DFT results

[a fit to the RPA's screening (on r²SCAN's bands)] 1T-ZrS2 [P-3m1]: range-separation parameter = 1.28 Å⁻¹
[r2SCAN] monoclinic AlLaGe2O7 [No. 14]: bulk modulus B = 142 GPa
[PBEsol] hexagonal Cu2Pd3Ba [No. 191], (21-32)-oriented surface: surface energy γ = 1.4 J/m^2
[r2SCAN] monoclinic InCu2Pd8 [No. 12]: shear modulus of elasticity = 51 GPa, modulus of elasticity in tension = 139 GPa
[r²SCANh] monoclinic BiAl18In17P36 [No. 6]: magnetic moment per atom = 0.0 μB/atom
[r²SCAN+rVV10] PrSiI [P-3m1], (0001) surface: surface energy γ = 0.1 J/m^2
[r²SCAN0] triclinic PtSi29N40 [No. 1]: crystallographic density Dx = 3.61 g/cm3, ΔE vs. competing phases = 86 meV atom⁻¹
[PBEsol] Zr5RuSb3 [P63/mcm]: bulk modulus B = 123 GPa
[r2SCAN] hexagonal Hf5Ge3 [No. 193], (10-10)-oriented surface: surface energy γ = 1.9 J/m^2
[HSE06] Na3GdI6 [P21/c]: calculated minimum direct energy gap = 3.96 eV
[r2SCAN] rhombohedral Sb8Te9 [No. 166]: crystallographic density Dx = 6.13 g/cm3, ΔE vs. competing phases = -2 meV atom⁻¹, atomisation energy per atom = 2.51 eV atom⁻¹
[r2SCAN] orthorhombic Zn7Ni5Y [No. 44], (001)-oriented surface, nonmagnetic calculation: surface energy γ = 1.4 J/m^2
[rev-vdW-DF2] cubic ordered Sn0.0625Si0.9375F4 [No. 215]: crystallographic density Dx = 2.26 g/cm3, ΔE vs. competing phases = 13 meV atom⁻¹
[r2SCAN] trigonal SrBPO5 (strontium borophosphate) [No. 152]: formation energy per atom = -2.9 eV atom⁻¹
[r2SCAN] monoclinic IrPdO4 [No. 10]: shear modulus of elasticity = 94 GPa, modulus of elasticity in tension = 244 GPa
[HSE06] LaGaTe2 [P21/m]: calculated electronic band gap = 1.5 eV
[r²SCAN+rVV10] cubic InCoHf2 [No. 225], (210)-oriented surface: work function φ = 4.1 eV
[r2SCAN] tetragonal Zn10Rh18VB8 [No. 127]: formation energy per atom = -0.5 eV atom⁻¹
[r²SCAN+rVV10] Sc4C [P-3m1], (01-14) surface: surface energy γ = 1.4 J/m^2
[the study of doping limits (r²SCAN+rVV10, against HSE06's band edges)] As4Se4 [P21/c]: n-type dopability limit below the conduction-band minimum (CBM) = 0.41 eV
[HSE06 with spin-orbit coupling where it matters, at 300 K] cubic ordered ZnTe0.875Se0.125 [No. 216]: hole density-of-states effective mass (HSE06) = 0.74 m0
[r²SCAN+rVV10] tetragonal ZnAs2 (zinc diarsenide) [No. 98]: atomic volume = 21 Å³ per atom; vs measured: ZnAs2 (P21/c): volume = 23.29 Å³/atom (diffraction)
[a learned potential, on slabs that it relaxed and DFT didn't] tetragonal Nb2CeSr2N6 [No. 139]: mean surface energy γ of the equilibrium morphology (slabs relaxed by ML force field, not by DFT) = 1.23 J/m^2, Wulff area fraction of the main facet family from slabs relaxed with a machine-learning potential but not with DFT = 40 %, equilibrium crystal shape (ECS) flatness (slabs relaxed by ML potential, not DFT) = 1.609, elongation of the Wulff construction from slabs optimized with a machine learning interatomic potential but not with DFT = 1, sphericity Ψ of the Wulff construction from slabs optimized with a machine-learned interatomic potential and not with DFT = 0.88
[RPA, on RPBE's structures] tetragonal Zn8Ni4Mg [No. 139], (100)-oriented surface, sites: 1: ΔE_H* (RPA) = -0.44 eV
[r2SCAN] tetragonal ZnCo2Hf2 [No. 127], (110)-oriented surface: work function φ = 4.1 eV
[r2SCAN] tetragonal Pt2Mn [No. 141]: formation energy per atom = -0.6 eV atom⁻¹
[a fit to the RPA's screening (on r²SCAN's bands)] orthorhombic SnZrO4 [No. 65]: range-separation parameter = 1.43 Å⁻¹
[r²SCAN+U] triclinic Ti10SmCa8NaSi10O50 [No. 1] (remark: 4f levels left out): calculated electronic band gap = 3.6 eV
[r2SCAN] cubic OsHfSb [No. 216], (100)-oriented surface: work function φ = 3.8 eV
[r2SCAN] fluorite-type Sn2Pt, (110)-oriented surface: work function φ = 4.5 eV
[r²SCAN+U] YCoW2O8 [P-1], (010) surface, on: cation: adsorption energy of NH3 at a cation site = -1.20 eV
[r2SCAN] orthorhombic Ti2HfN2 [No. 71], B interstitial (B_i): interstitial boron binding energy = 0.66 eV, partial atomic volume of a single added B atom = 2.6 Å^3, change in total magnetization of the cell upon insertion of one B atom = 0.00 μB